green phase CuDy2BaO5 by BLYP (remark: of the electrons alone, at long wavelengths) => refractive index 2.50, birefringence 0.530
Ga2MgS4 (C2/c) by r²SCANh => formation energy -1.11 eV per atom
perovskite ZnKF3 by B3LYP => isotropic shear modulus 35.4 GPa, isotropic Young's modulus 91.8 GPa, isotropic Poisson's ratio 0.296, elastic constant C11 124 GPa, elastic constant C12 50.7 GPa, elastic constant C13 50.7 GPa; vs experiment: shear modulus 39.2 GPa (cubic perovskite, 295 K, Hill average of measured single-crystal elastic constants, ultrasonic pulse), Poisson's ratio 0.289 (cubic perovskite, 295 K, Hill average of measured single-crystal elastic constants, ultrasonic pulse), C11 134.5 GPa, C12 52.7 GPa
Zn2Ca (Imma) by r²SCAN => lattice constant a 4.536 Å, lattice constant b 7.329 Å, lattice constant c 7.440 Å; vs experiment: a = 4.591, b = 7.337, c = 7.667 Å (on the paper's own axes)